Task: estimate the PBEsol result for MgAl4As4Se (R3m, No. 160).
Answer: volume 23.4 Å³/atom

Q: What does r2SCAN give for Pb4CdTe5 (I4/m, No. 87)?
A: The volume is 33.5 Å³/atom.

Task: estimate the PBE0 result for MgHg2S3 (Cc, No. 9).
Answer: volume 24.7 Å³/atom

Task: estimate the r2SCAN+rVV10 result for AlB2N3 (Cm, No. 8) (ε_[100] = -1%, uniaxial).
Answer: volume 8.5 Å³/atom

Task: estimate the r2SCAN result for LaPtNiZn (R3m, No. 160).
Answer: volume 19.6 Å³/atom

Q: What does PET-OMAD-S (machine-learned potential) give for ScZrRu2 (Fm-3m)?
A: The volume is 16.3 Å³/atom.

Q: What does r2SCAN give for MgAl2O4 spinel (ε_[110] = +2%, uniaxial)?
A: The volume is 9.5 Å³/atom.
In experiments on unstrained MgAl2O4 (Fd-3m), the volume is 9.87 Å³/atom (diffraction).

Task: estimate the r2SCAN result for TiWRu2 (Cmcm, No. 63).
Answer: volume 14.6 Å³/atom